DFT results

Task: estimate the r²SCAN result for tetragonal Au4 Ga1 Y5 (space group P4/mmm).
Answer: volume 23.0 Å³ per atom

Task: estimate the r²SCAN result for YMg4Rh5 (space group P4/mmm).
Answer: volume 15.8 Å³ per atom

Q: What does r2SCAN+rVV10 give for tetragonal Bi2 C1 La2 Sc2 (space group I4/mmm)?
A: The volume is 25.5 Å³ per atom.

Task: estimate the r2SCAN+rVV10 result for monoclinic Er1 K2 Pr1 S4 (space group P2/m).
Answer: volume 26.4 Å³ per atom

Q: What does r2SCAN+rVV10 give for monoclinic I6 Na1 Rb2 Tl3 (space group C2/m)?
A: The volume is 42.7 Å³ per atom.

Q: What does r2SCAN+U give for orthorhombic B1 Ni1 O4 Sc1 (space group Pmc2_1)?
A: The volume is 10.1 Å³ per atom.

Q: What does r²SCAN give for orthorhombic Ti (space group Fmmm)?
A: The volume is 17.6 Å³ per atom.
Experimentally, Ti (P63/mmc) has a volume of 17.64 Å³/atom (diffraction).

Task: estimate the r2SCAN+rVV10 result for monoclinic Sb1 Si1 (space group C2/m).
Answer: volume 28.0 Å³ per atom